Simulation summary

Experimentally, the (110) surface of W (Im-3m) has a work function of 5.25 eV (bcc, single crystal, (110) face, field emission retarding potential). vdW-DF-cx gives the (110) W surface in Im-3m, No. 229 (15.6 Å film) a work function of 4.95 eV.

PBE gives a neutral Sb-on-Te antisite (next to 3 Bi and 3 Sb) in a sheet of BiSbTe3 (20-atom cell) a work function of 4.93 eV.

Experiment gives NNb (phase not stated) a work function of 3.92 eV. PBE predicts that the (11-20) WC-type NNb surface (8.8 Å film) has a work function of 4.13 eV.

PBEsol predicts that the (110) CoFeNi2 surface in Pmmm, No. 47 (6.0 Å film) has a work function of 5.12 eV.

PBEsol gives the (10-10) CuNiSb2 surface in P-3m1, No. 164 (7.0 Å film) a work function of 4.72 eV.

Experimentally, Ca (Fm-3m) has a work function of 2.82 eV. PBEsol predicts that the (110) alpha-Ca surface (11.7 Å film) has a work function of 2.51 eV.

r²SCAN gives the (010) surface of Nb2AsP in Pc (4.8 Å film) a work function of 4.67 eV.

PBEsol+D3(BJ) gives Si on the Ga site (Si_Ga) in a sheet of GaSe (1 in 18) (remark: doubtful) a work function of 3.72 eV.

PBE predicts that the (010) surface of HfZr5N6 in C2/m (4.8 Å film) has a work function of 3.06 eV.

PBE predicts that a 2D slab of SSbScTe2 in Cm, No. 8 (2 layers) (remark: doubtful) has a work function of 4.56 eV.

PBE gives the (110) Co2NiPd surface in Pmmm, No. 47 (4.2 Å film) a work function of 4.94 eV.

r²SCAN predicts that the (110) CoSiV surface in F-43m, No. 216 (5.7 Å film) has a work function of 4.49 eV.

RPBE gives the (11-20) FeNaO2 surface in R-3m, No. 166 (8.6 Å film) a work function of 2.89 eV.

PBEsol gives the (100) surface of La2Ni2In in P4/mbm (11.3 Å film) a work function of 2.72 eV.

LDA gives a neutral missing Al atom (V_Al) (next to 1 Al and 3 Se) in a sheet of Al2SSe (36-atom cell) (remark: doubtful) a work function of 5.86 eV.

PBEsol gives the (11-20) surface of PbSiGe2 in R3m (8.3 Å film) a work function of 4.60 eV.

In the lab, C (graphene, P63/mmc) shows a work function of 4.39 eV (monolayer, threshold X-PEEM). rev-vdW-DF2 gives a 2D slab of 3R graphite (C) (2 layers) (remark: doubtful) a work function of 4.45 eV.

r²SCAN predicts that the (110) L10 NiPd surface in P4/mmm, No. 123 (3.8 Å film) has a work function of 4.97 eV.

PBEsol gives a (110)-oriented film of RuTi (about 9 Å thick) a work function of 4.66 eV.

When the (001) surface of Mo (Im-3m) is measured, the work function is 4.4 eV (single crystal, (001) face). PBEsol predicts that the (001) surface of Mo in Im-3m (6.3 Å film) has a work function of 3.95 eV.

In the lab, TiSi2 (Fddd) shows a work function of 3.95 eV. PBEsol gives the (010) surface of C54 TiSi2 in Fddd (8.3 Å film) a work function of 4.57 eV.

PBEsol predicts that the (001) GeSiTi surface in C2/c, No. 15 (6.5 Å film) has a work function of 4.04 eV.

PBE predicts that the (111) surface of LiGa3 in Pm-3m (4.6 Å film) has a work function of 4.03 eV.

r²SCAN predicts that the (10-10) Hf3S3Sb2 surface in P-62m, No. 189 (12.5 Å film) has a work function of 4.50 eV.

Measurements on As (R-3m) find a work function of 3.75 eV (flagged relatively uncertain, photoemission). PBE+D3(BJ) predicts that a 2D slab of As in Cmce, No. 64 (2 layers) has a work function of 4.10 eV.

In the lab, IrSi (Pnma) shows a work function of 5.08 eV (photoemission in UHV). PBE predicts that the (001) MnP-type IrSi surface in Pnma, No. 62 (12.5 Å film) has a work function of 4.67 eV.

WC gives the (100) surface of VTaSe4 in Cmmm (8.7 Å film) a work function of 5.25 eV.

r²SCAN+rVV10 gives the (11-20) surface of Hf2Zr2C3N in R-3m (4.9 Å film) a work function of 3.48 eV.

LAK predicts that the (110) half-Heusler NiSnZr surface (10.7 Å film) has a work function of 4.05 eV.

PBE predicts that the (010) surface of Ta2VW3 in Cmmm (6.8 Å film) has a work function of 4.97 eV.

PBE predicts that the (11-20) SiSn surface in P63/mmc, No. 194 (5.7 Å film) has a work function of 4.38 eV.

rev-vdW-DF2 predicts that a 2D slab of 1T-CrTe2 in P-3m1, No. 164 (5 layers) has a work function of 5.29 eV.